Computed values

With GGA-PBEsol, we obtain for Ni2Cu4Al (space group C2/m, No. 12) a V/N of 11.4 A^3/atom.
Calculations on orthorhombic ZnGeN2 (space group Pna21, No. 33) (+2.25% axial strain in the [100] direction) with r²SCAN yield a V/N of 11.5 A^3/atom. In experiments on unstrained ZnGeN2 (Pna21), the volume is 11.40 Å³/atom (diffraction).
Calculations on PtAgF6 (space group R-3, No. 148) (+2% axial strain in the [1-100] direction) with PET-MAD-S 1.6 (machine-learned potential) yield a V/N of 13.8 A^3/atom.
With GGA-PBEsol, we obtain for LaCoPb (space group P4/nmm, No. 129) a V/N of 24.0 A^3/atom.
Calculations on C8H7SbTe2 (space group P21) with r²SCAN+D3(BJ) yield a V/N of 14.0 A^3/atom.
With vdW-DF3-opt2, we obtain for Cr2Al (space group I4/mcm) a V/N of 13.0 A^3/atom.
With WC, we obtain for CsBe4P3 (space group P4/mmm, No. 123) a V/N of 16.7 A^3/atom.
Calculations on LaAuCuGa2 (space group P4/nmm) with SevenNet-l3i5 (machine-learned potential) yield a V/N of 20.0 A^3/atom.
With PET-OMat-S (machine-learned potential), we obtain for Co3CuNi4 (space group P2/m, No. 10) a V/N of 10.9 A^3/atom.
With SevenNet-l3i5+D3(BJ) (machine-learned potential), we obtain for MgCd2Zn2O5 (space group P1, No. 1) (chemically ordered, P1) a V/N of 13.7 A^3/atom.
With r²SCAN, we obtain for In4MgS3 (space group P2/c, No. 13) a V/N of 24.5 A^3/atom.
Calculations on NbAlF3 (space group Pm-3m, No. 221) with GGA-PBEsol yield a V/N of 14.9 A^3/atom.
With PET-MAD-S 1.6 (machine-learned potential), we obtain for Ba4AsTe2I (space group I4/mmm, No. 139) a V/N of 42.7 A^3/atom.
With BEEF-vdW, we obtain for MoSnS2Te2 (space group P-3m1, No. 164) a V/N of 24.7 A^3/atom.
Calculations on Ti4RuFe3 (space group P4/mmm) with r²SCAN yield a V/N of 13.2 A^3/atom.
With GGA-PBEsol, we obtain for BeCdSeTe (space group P-4m2, No. 115) a V/N of 24.8 A^3/atom.